Computed values

formula, symmetry, system, experiment, theory, remark, result
NiCuAl4, P4/mmm, -, -, r2SCAN, -, volume 15.3 Å³ per atom
VN gate on the HfO2/SiO2 dielectric bilayer (1.8 nm/0.7 nm) with 3 O-plane and 4 contact-plane sites unoccupied and a cap plane containing 1 aluminum and 1 scandium atoms, -, -, -, our DFT code (LDA), -, threshold voltage 0.852 V; log10 of the gate leakage -8.83 A/cm²; effective work function 5.06 eV; work of separation 7.82 J/m²
LaCO, C2/m, compare: mixture, -, PBE against the same mixture, -, energy in PBE above the mixture of its competing phases 52 meV per atom
RaTh2Au2Si4, P-6m2, -, -, PBE, -, energy of formation -0.67 eV per atom
"Pt/Co/Ru(0001) (ε = −1%, T = 400 °C, p = 10000 Pa)", -, -, -, VASP (RPBE), -, lowest exchange energy with the second layer 0.44 eV; barrier of O + H 0.86 eV; barrier of OH + H 0.26 eV; log10 of the cleaning time in seconds -0.16
Ca2MnIrSi2, P4/nmm, -, -, r2SCAN, -, density 5.28 g/cm³; energy above competing phases 22 meV/atom; cohesive energy 4.67 eV/atom; states at Fermi level 0.29 per eV per atom
"Rh3Ta (L12, Ta richness 0.18)", -, -, -, VASP (PBEsol), -, share of the leading facets 35.4 %; mean work function 4.75 eV; spread of the work function 281 meV
cubic vacancy-ordered double perovskite Rb2TeI6, -, -, -, r2SCAN+rVV10, -, net moment 0.00 μB per atom
"MoS2–WS2 alloy (30% WS2) doped with Nb to 10^20.7 cm⁻³, grown at 1100 °C, anion share 0.88 and a hydrogen partial pressure of 10^−4 bar, with a post-growth anneal at 675 °C", -, -, -, our DFT code (r2SCAN), "hydrogen from H2 or its compound with the anion, whichever gives it the lower chemical potential", log10 of the holes per cm³ 20.70; log10 of the solubility per cm³ 20.89; supersaturation -0.148 eV
LaGdAl2O6, R32, -, -, r2SCAN, -, volume 10.6 Å³ per atom
hydrogen in palladium with a vacancy concentration of 100 ppm at 160 °C, -, -, -, PBE with harmonic transition-state theory and trapping, -, log10 of the apparent D in m²/s -9.716
"Si: silicon with 2 B added and 1 Si removed, structure 51343b", -, -, -, r2SCAN, -, energy from the start -0.61 eV
Ni3Bi2Sb2, P-3m1, -, -, r2SCAN, -, volume 20.5 Å³ per atom
0.92-micrometre layer of GaAs containing 1 × 10¹⁵ dopant atoms per cubic centimetre, -, -, -, "PBE bands matched to HSE06, with golden-rule ionisation and PBE phonon scattering in an energy-diffusion equation", -, field at which holes ionise 10⁴ times per cm 0.296 MV/cm
(001)-oriented LiOs surface, P4/nmm, -, -, PBE, -, work function 2.66 eV
NaYO2, C2/c, start: r²SCAN, -, GW (G0W0@r2SCAN), -, theoretical band gap 6.82 eV
TiNi2P2, P-3m1, -, -, r2SCAN, -, net moment 0.07 μB per atom
LaOS, Cmce, -, "optical gap = 2.56 eV (the onset of absorption within the sulphur pairs, at an unstated temperature, by diffuse reflectance, on a powder)", r2SCAN, -, theoretical band gap 1.83 eV
SrLuY3Si4, Pmmn, -, -, r2SCAN, -, density 4.80 g/cm³; energy above competing phases 69 meV/atom; cohesive energy 4.86 eV/atom; states at Fermi level 0.58 per eV per atom
"In2O3: In2O3 with 4 O added, in charge state −2, structure fde5b9", -, -, -, our DFT code (PBEsol), -, energy from the start 2.14 eV
ZrNiCuAs2, P3m1, -, -, PBE, -, net moment 0.00 μB per atom
Nb2Ru2Sb2H, Cm, spin-unpolarized, -, r2SCAN, -, density 8.74 g/cm³; cohesive energy 5.00 eV/atom
RbGaO2, R-3m, -, -, r2SCAN, -, net moment 0.00 μB per atom
Ga2Al2SeS5, Cm, -, -, HSE06, -, theoretical least direct gap 2.45 eV